DFT results

Q: What does HSE06+D3 give for Cd5S5H2Br2 (space group #11)?
A: The calculated band-gap energy is 2.04 eV.

Task: estimate the HSE06 result for TaScN2 (space group #194).
Answer: calculated band-gap energy 0.17 eV

Q: What does HSE06 give for HfY11Ge6Se6 (space group #5)?
A: The calculated band-gap energy is 0.00 eV.

Task: estimate the HSE06 result for ZnCu7Ni4 (space group #173).
Answer: calculated band-gap energy 0.00 eV

Q: What does PBEsol give for BaIrSi (space group P4/nmm)?
A: The calculated band-gap energy is 0.00 eV.

Q: What does HSE06 give for Nb3Mo18Tc4S47 (space group P3)?
A: The calculated band-gap energy is 0.92 eV.

Task: estimate the HSE06 result for ScBi16GdAs6Te18 (space group #1).
Answer: calculated band-gap energy 0.60 eV

Task: estimate the an optimally tuned hybrid with spin-orbit coupling result for SbB5As4O20 (space group I-4).
Answer: calculated band-gap energy 7.43 eV

Q: What does HSE06 give for Cd3HgS4 (space group #215)?
A: The calculated band-gap energy is 1.66 eV.

Q: What does HSE06 give for Hf3ThBa4O12 (space group #128)?
A: The calculated band-gap energy is 5.33 eV.

Q: What does G0W0 with spin-orbit coupling give for KBiSe2 (space group R-3m)?
A: The calculated band-gap energy is 1.43 eV.
Measurements on it find a band gap of 1.09 eV (powder, diffuse reflectance).

Task: estimate the r2SCAN+rVV10 result for ZnLi2GeSe2S2 (space group #5).
Answer: calculated band-gap energy 2.67 eV

Q: What does HSE06 give for Ta2SnZr4O14 (space group #15)?
A: The calculated band-gap energy is 3.26 eV.

Task: estimate the r2SCAN result for Cu2SiO3 (space group #147).
Answer: calculated band-gap energy 2.10 eV

Q: What does HSE06 give for Zr3Y2Lu2N8 (space group #92)?
A: The calculated band-gap energy is 1.81 eV.

Q: What does HSE06 give for Zr5In2Te8 (space group #12)?
A: The calculated band-gap energy is 0.00 eV.

Task: estimate the r2SCAN result for Zn2TiSnN4 (space group Pmn21).
Answer: calculated band-gap energy 2.26 eV

Q: What does r2SCAN give for Ba23GeSb8B8O24 (space group #156)?
A: The calculated band-gap energy is 1.01 eV.

Task: estimate the HSE06 result for Mg8Th6Na2RbP8N6H (space group #160).
Answer: calculated band-gap energy 0.28 eV

Task: estimate the DD-RSH-CAM with spin-orbit coupling result for In2PbSrGe8N14 (space group #1).
Answer: calculated band-gap energy 3.24 eV

Q: What does r2SCAN give for Cu3AsS4 (space group Pmn21)?
A: The calculated band-gap energy is 0.13 eV.
Experimentally, Cu3AsS4 (Pmn21) has a band gap of 1.24 eV.

Q: What does HSE06 give for Mg2ZrN2 (space group P-3m1)?
A: The calculated band-gap energy is 0.00 eV.

Q: What does DD-RSH-CAM with spin-orbit coupling give for SrRbCl3 (space group #148)?
A: The calculated band-gap energy is 9.18 eV.

Task: estimate the r2SCAN+U result for Sn7TiPaCr8As7O48 (space group #5).
Answer: calculated band-gap energy 2.19 eV

Q: What does r2SCAN+U give for WScCaNaO6 (space group #4)?
A: The calculated band-gap energy is 3.49 eV.

Q: What does r2SCAN give for Ti3GeSi2 (space group #63)?
A: The calculated band-gap energy is 0.00 eV.

Q: What does r2SCAN give for Zr3BiN2 (space group #194)?
A: The calculated band-gap energy is 0.00 eV.

Q: What does HSE06 give for SrNaKTeI2 (space group #72)?
A: The calculated band-gap energy is 3.53 eV.

Task: estimate the r2SCAN result for TaSbO4F2 (space group #164).
Answer: calculated band-gap energy 3.80 eV

Q: What does r2SCAN give for SnAlCuGeN4 (space group #82)?
A: The calculated band-gap energy is 0.20 eV.

Q: What does HSE06 give for RhYTe (space group #216)?
A: The calculated band-gap energy is 0.97 eV.

Q: What does HSE06 give for Tm2GeO5 (space group Pnma) (remark: 4f levels left out)?
A: The calculated band-gap energy is 5.47 eV.